compound, space group, system, experiment, functional, remark, result
In5AlP6, "Cm, monoclinic", uniaxial strain ∥ [001]: -3%, -, PBEsol, -, computed Eg^dir 0.817 eV
SnPbGe2, Pmm2, -2.4% biaxial strain in the (100) plane, -, r2SCAN, doubtful, E(ε) − E(0) 9.510 meV atom⁻¹
MgInAlO4, R3m, -, -, PBE+D4, -, volume per atom 11.3 Å³ per atom
InBSb2, "P3m1, trigonal", -, -, PET-OMat-S (machine-learned potential), -, "elastic stiffness coefficient c44 20.20 GPa; polycrystalline Poisson's ratio ν (Hill average) 0.348; hardness (Vickers, empirical estimate) 2.451 GPa; longitudinal sound velocity vl (polycrystalline) 3.424 km s⁻¹; shear sound speed (polycrystalline) 1.652 km s⁻¹; Debye temperature from elastic wave velocities 187.2 K"
Ti2N2O, Cmc21, -, -, PBEsol, -, computed Eg^dir 2.164 eV
2H-aluminium nitride, -, "(10-10) biaxial strain, ε = -1%", unstrained AlN (P63mc): volume 10.43 Å³/atom (diffraction), PW91, -, volume per atom 10.5 Å³ per atom
MgSiO3, R32, -, "MgSiO3 (enstatite, Pbca): formation enthalpy -1545 kJ/mol (298 K)", r2SCAN, doubtful: it includes the strain energy of another functional's geometry, ΔEf -2.90 eV/atom
wurtzite GaN, P63mc, started as wurtzite, formation enthalpy -130 kJ/mol (a quantity whose measured values have been debated), vdW-DF-cx, doubtful: it includes the strain energy of another functional's geometry, ΔEf -0.74 eV/atom
GeSnO3, Amm2, -, -, PBE, -, volume per atom 13.9 Å³ per atom
MgZn2Te3, "P3m1, trigonal", "(11-20) biaxial strain, ε = +1.6%", -, SCAN, -, computed Eg^dir 1.487 eV
In3TeSeS, "Cm, monoclinic", external pressure of 4.5 GPa, -, r2SCAN+D3(BJ), -, computed VBM–CBM gap 0.69 eV
Ta2CS, "R-3m, rhombohedral", "-3.6% biaxial strain in (10-10), no Poisson relaxation", -, PET-OMAD-S (machine-learned potential), -, lowest q = 0 optical phonon frequency ν_opt (minus sign if imaginary) 155.7 cm^-1
Te, Pm-3m, -, "Te (P3121): Young's modulus 39 GPa; Te (hexagonal, P3121): Poisson's ratio 0.33; Te (trigonal, P3121): shear modulus 16 GPa", MACE-MPA-0 (machine-learned potential), -, Voigt–Reuss–Hill shear modulus 10.09 GPa; E_VRH 28.02 GPa; elastic stiffness coefficient c11 74.01 GPa; elastic stiffness coefficient c12 25.84 GPa; elastic stiffness coefficient c44 5.12 GPa; polycrystalline Poisson's ratio ν (Hill average) 0.389
rock-salt lead monotelluride, -, -, "volume 33.61 Å³/atom (298 K, diffraction)", PBEsol, -, volume per atom 33.3 Å³ per atom
nickel, "Fm-3m, cubic", ISPIN = 1, "Ni (Fm-3m): plasma energy 4.9 eV, product of resistivity and mean free path 18.3 10⁻¹⁶ Ω m² (film, 295 K, by Fuchs' model, Fuchs-Sondheimer fit of resistivity against thickness)", r2SCAN, -, "intraband plasma frequency ωp (isotropic average) 6.537 eV; product of resistivity and electron mean free path, averaged over directions 3.270 10⁻¹⁶ Ω m²; energy with respect to the ferromagnetically initialized state 115.0 meV per Ni atom"
Fe3Pt2Ni3, P4mm, -1.5% uniaxial strain along [110], -, EAM (force field), -, volume per atom 11.6 Å³ per atom
ZrSi3C2Ge2, R3m, -, -, rev-vdW-DF2, -, density of states within about 0.2 eV of the Fermi energy 0.395 states/eV per atom
titanium monoaluminide, "P-6m2, hexagonal", "(0001) biaxial strain, ε = +1%", -, PET-OMat-S (machine-learned potential), -, lowest q = 0 optical phonon frequency ν_opt (minus sign if imaginary) 175.1 cm^-1
MgCuZn2O4, "P3m1, trigonal", -, -, WC, doubtful: it includes the strain energy of another functional's geometry, ΔEf -1.52 eV/atom
Pt3TeSe5, "P31m, trigonal", -, -, r2SCAN+rVV10, -, density of states within about 0.2 eV of the Fermi energy 0.243 states/eV per atom
InGa5P3As3, "Cm, monoclinic", "-2.25% biaxial strain in (001), no Poisson relaxation", -, GW (G0W0@PBE), -, computed VBM–CBM gap 1.54 eV
Li2PbPBi, "P4mm, tetragonal", -, -, PET-MAD-S 1.6 (machine-learned potential), -, elastic stiffness coefficient c11 65.88 GPa; elastic stiffness coefficient c12 16.80 GPa; elastic stiffness coefficient c13 21.59 GPa; elastic stiffness coefficient c33 48.71 GPa; elastic stiffness coefficient c44 -2.85 GPa
LiNO3, R3m, -, -, PBE+D3, -, hole effective mass mh* harmonically averaged over directions 1.937 m0
SbVSe4, "P-6m2, hexagonal", -, -, PBE+D3(BJ), -, density of states within about 0.2 eV of the Fermi energy 0.418 states/eV per atom; near-EF spin polarization -21.95 %; largest atomic spin magnetic moment 0.952 μ_B